DFT-HSE06 run on BaAu2S2 (space group I41/amd) finished: calculated direct gap Eg^dir = 2.50 eV, calculated SOC-corrected band gap = 2.36 eV; vs experiment: optical gap = 2.49 eV (at an unstated temperature)
r2SCAN+rVV10 run on C6ON4 (space group P21/c), (100) surface plane finished: VBM depth below vacuum = 9.09 eV
DFT-r2SCAN run on Y2Hf2N3 (space group C2/m), (31-1) surface plane finished: ΔE_H* (r2SCAN) = -1.11 eV, ΔE_N* (r2SCAN) = -3.16 eV, E_ads(H) − E_ads(N) (r2SCAN) = 2.041 eV
DFT-r2SCAN run on Rh2IrTe6 (space group C2/m) finished: shear elastic modulus = 49 GPa, modulus of elasticity in tension = 124 GPa
DFT-r2SCAN run on Y2NiGaGe5 (space group Amm2), (110) surface plane, non-spin-polarized finished: surface energy σ = 1.09 J/m²
the study of adsorption in HSE06 (starting from r2SCAN+rVV10's structures) run on anti-Ruddlesden–Popper Ca4As2O (space group I4/mmm), (001) surface finished: H adsorption energy (HSE06) = 1.36 eV
DFT-r2SCAN run on ZrTi2 (space group P6/mmm) finished: volume = 19.6 Å3/atom
r2SCAN+U run on Na2NiCrF7 (space group Imma) (remark: the magnetic order is undecided) finished: highest magnetic moment on any atom = 2.40 μB, volume magnetization μ0M = 0.09 T, E(lowest non-FM order) − E(FM) = -5 meV per magnetic atom
HSE06+D3 run on YSbSe3 (space group Pnma) finished: calculated band-gap energy = 1.30 eV
r2SCAN, against HSE06's band edges run on La2NHCl2 (space group Ibam), point defect Pd_La finished: donor CTL below the CB minimum = 2.67 eV, acceptor level position above Ev = 1.35 eV, distance of the deepest charge transition level from the closer band edge = 1.35 eV
r2SCAN+D4 run on As3Te4 (space group R-3m) finished: magnetic moment per atom = 0.00 μ_B/atom
DFT-r2SCAN run on metacinnabar (mercuric sulfide) finished: volume = 26.0 Å3/atom; vs experiment: volume = 25.05 Å³/atom (diffraction)
DFT-HSE06 run on RbNdSe2 (space group R-3m) (remark: 4f levels left out) finished: calculated direct gap Eg^dir = 3.26 eV, calculated SOC-corrected band gap = 2.50 eV
DFT-r2SCAN run on MnPdGe (space group P-62m), (10-11) surface plane finished: ΔE_H* (r2SCAN) = -0.26 eV
DFT-r2SCAN run on Mg2ZnO3 (space group Cmc21) finished: D_calc = 3.80 g/cm^3, signed distance to the hull of all other phases (positive above) = 72 meV per atom, cohesive energy (E_coh) = 4.69 eV atom⁻¹
r2SCAN+rVV10 run on WTe3O12 (space group P-1) finished: D_calc = 6.84 g/cm^3, signed distance to the hull of all other phases (positive above) = 9 meV per atom, cohesive energy (E_coh) = 4.45 eV atom⁻¹
DFT-r2SCAN run on HfZrOs2 (space group Fm-3m), (331) surface plane finished: electron work function = 3.92 eV
DFT-r2SCAN run on Ni2TaGa (space group Fm-3m) finished: compression modulus = 212 GPa
vdW-DF-cx run on Sn2Sb2Te5 (space group P-3m1) finished: magnetic moment per atom = 0.00 μ_B/atom
BEEF-vdW, on RPBE's structures run on LiNi2Se2 (space group P-3m1), (0001) surface plane finished: Cl adsorption energy (BEEF-vdW) = -1.85 eV
DFT-r2SCAN run on strontium zincate (space group P3121) finished: heat of formation = -2.30 eV atom⁻¹
DFT-r2SCAN run on VZn2Al (space group P4/mmm), (111) surface plane finished: surface energy σ = 1.81 J/m²
r2SCAN+rVV10 run on NH4PbCl3 (space group Pnma) finished: D_calc = 3.72 g/cm^3, signed distance to the hull of all other phases (positive above) = 22 meV per atom, cohesive energy (E_coh) = 3.29 eV atom⁻¹
DFT-r2SCAN run on CdZn15Si8O32 (space group P1), (010) surface plane finished: surface energy σ = 0.96 J/m²
DFT-r2SCAN run on La3Cu3Zn (space group Cmcm) finished: compression modulus = 60 GPa
a hydrogen-like model (on r2SCAN+rVV10's band mass) run on GaGe2Sb (space group I-42d), point defect Na_i (remark: a hydrogen-like estimate) finished: donor CTL below the CB minimum = 0.00 eV, distance of the deepest charge transition level from the closer band edge = 0.00 eV
r2SCANh run on Bi8CuSi7O28 (space group P1) (remark: the magnetic order is undecided) finished: highest magnetic moment on any atom = 0.99 μB, volume magnetization μ0M = 0.06 T
QSGW with the vertex run on aluminum trifluoride (space group Cmcm) finished: vertex-corrected QSGW band gap = 15.40 eV, smallest direct gap in vertex-corrected quasiparticle self-consistent GW = 15.40 eV; vs experiment: AlF3 (R-3c): band gap = 11.0 eV (approximate value)
the study of doping limits (r2SCAN, against HSE06's band edges) run on PtGeS (space group Pca21) finished: E_pin(p-type) − E_VBM = -0.40 eV, n-type doping limit below the conduction band minimum = -0.80 eV
DFT-r2SCAN run on ZnIn2GeN4 (space group Pc) finished: calculated band-gap energy = 0.82 eV
r2SCAN with spin-orbit coupling run on Zn4Te3Se (space group P-43m) finished: valley splitting Δv of the valence band edge at the r²SCAN level = 0.000 meV
DFT-HSE06 run on YWB4 (space group Pbam) finished: calculated direct gap Eg^dir = 0.55 eV, calculated SOC-corrected band gap = 0.43 eV